Simulation summary

Hf4SeS3Te4, sheet, in-plane ε_xx = ε_yy = +2%
functional: PBE
remark: doubtful
DOS near E_F (about ±0.2 eV): 0.128 states/eV per atom

L12 Fe3Ge
functional: r2SCAN
DOS near E_F (about ±0.2 eV): 0.394 states/eV per atom
average band velocity magnitude at E_F: 5.313 10⁵ m/s
spin polarization P close to the Fermi level: 6.45 %
max. atomic spin moment m_s: 2.711 μ_B
experiment: ordered moment = 2.2 μB (for Fe, magnetization and Mossbauer spectroscopy)

CrNbS4 (P-6m2, #187), -1% biaxial strain parallel to (0001)
functional: revTPSS
remark: doubtful
DOS near E_F (about ±0.2 eV): 0.441 states/eV per atom

SrCd2Sb2 (P-3m1, #164)
functional: PBEsol+D3(BJ)
DOS near E_F (about ±0.2 eV): 0.024 states/eV per atom